Calculated properties

Ag₂Se₃ (R3̄m, no. 166) by LDA+SOC -> density of states within about 0.2 eV of the Fermi level 0.495 states/eV per atom
wurtzite HgSe (P6₃mc, no. 186) by PET-OMat-S (machine-learned potential) -> elastic constant C44 12.21 GPa, Poisson's ratio (Hill average) 0.339, longitudinal speed of sound in a polycrystal 2.769 km/s, transverse speed of sound in a polycrystal 1.367 km/s, elastic Debye temperature 145.7 K; vs lab value: HgSe (F-43m): Poisson's ratio 0.361 (isotropic average of measured elastic constants), Debye temperature 151 K
Ga₂Al₂NAs₃ (P4̄m2, no. 115), (001) in-plane biaxial strain of +2.25%, no out-of-plane cell relaxation by DFT-PBEsol -> onset of strong absorption (10 per μm) 1.374 eV, reflectance at 589 nm 31.62 %, refractive index at 589 nm 3.384, extinction coefficient at 589 nm 0.758, refractive index at 193 nm 1.254, extinction coefficient at 193 nm 2.504
Mg₂Sc₂Ta (I4/mmm, no. 139) by DFT-r2SCAN -> density 4.847 g/cm³, mean distance to the nearest neighbour 3.016 Å, lattice constant a 3.016 Å, lattice constant c 24.06 Å, mean distance from the Ta site to its 12 nearest neighbours 3.057 Å
IrYF₆ (R3̄, no. 148) by BLYP -> calculated band gap 2.0 eV
C26H26Br2N2Se3 (P-1) by HSE06+D3(BJ) (remark: doubtful: the cell isn't fully relaxed) -> calculated smallest direct gap 1.560 eV
SO₃ (P2₁/c, no. 14), (001) biaxial strain, ε = +1% by r2SCAN+D3(BJ) -> lattice constant a 6.093 Å, lattice constant b 4.077 Å, lattice constant c 8.806 Å, density 2.593 g/cm³, mean distance to the nearest neighbour 1.458 Å, shortest distance from O to its first shell of neighbours 1.401 Å; vs lab value: SO3 (P21/c): a = 6.2, b = 4.06, c = 9.31 Å (X-ray diffraction, on the paper's own axes); unstrained SO3 (asbestos-like form, P21/c): density 2.42 g/cm³
Cd₄Co (Ibam, no. 72) by HSE12 -> net magnetic moment 0.3 μB/atom